Calculated properties

2D layered perovskite Cs3Sb2I9 / r2SCANh / lattice constant a 8.538 Å / lattice constant c 10.500 Å [observed: a = 8.42, c = 10.386 Å]
Sn2P2Se6 [#14] / HSE06 / lattice constant a 6.872 Å / b-axis lattice constant 7.970 Å / lattice constant c 11.973 Å / angle between the a and c axes 124.40 ° [observed: a = 6.81, b = 7.679, c = 11.706 Å (diffraction structure determination, on the paper's own axes)]
B2 CsCl / HSE06 / lattice constant a 4.175 Å [observed: a = 4.11 Å (CsCl type, form stable below 445 C)]
Nd3Ga3Ge2O10S3 [P-62c] / B3LYP / lattice constant a 10.197 Å / lattice constant c 7.434 Å [observed: a = 10.016, c = 7.337 Å (hexagonal, single crystal)]
orthorhombic SiSe2 [Ibam] / rVV10 / lattice constant a 5.942 Å / b-axis lattice constant 9.583 Å / lattice constant c 5.948 Å [observed: a = 6.003 Å (quoted from Pearson's Handbook, on the paper's own axes)]
RbSn2Br5 [#140] / rev-vdW-DF2 / lattice constant a 8.358 Å / lattice constant c 14.536 Å [observed: a = 8.433, c = 14.735 Å (tetragonal, (NH4)Pb2Br5 type, 295 K, neutron powder diffraction)]
Ni3Sn4 [#12] / BEEF-vdW / lattice constant a 12.388 Å / b-axis lattice constant 4.133 Å / lattice constant c 5.305 Å / angle between the a and c axes 105.25 ° [observed: a = 12.214, b = 4.06, c = 5.219 Å (diffraction, on the paper's own axes)]
1T-VSe2 [P-3m1] / r2SCAN-L / lattice constant a 3.427 Å / lattice constant c 6.368 Å [observed: a = 3.36 Å (CdI2 type)]
BeSO4 [#82] / optB86b-vdW / lattice constant a 4.449 Å / lattice constant c 6.959 Å [observed: a = 4.49, c = 6.9 Å (diffraction)]
K3GdF6 [#14] / r2SCAN+D3 / lattice constant a 6.299 Å / b-axis lattice constant 6.589 Å / lattice constant c 10.754 Å / angle between the a and c axes 123.88 ° [observed: a = 6.376, b = 6.592 Å (single crystal, single-crystal X-ray diffraction, on the paper's own axes)]
Ce2O3 [P-3m1] / r2SCAN+rVV10 / lattice constant a 3.863 Å / lattice constant c 6.010 Å [observed: a = 3.888, c = 6.062 Å (hexagonal)]
delta′-LiAl3 [#221] / r2SCAN+D4 / lattice constant a 3.986 Å [observed: a = 4.01 Å (δ' (L1_2), precipitate in Al-Li alloys)]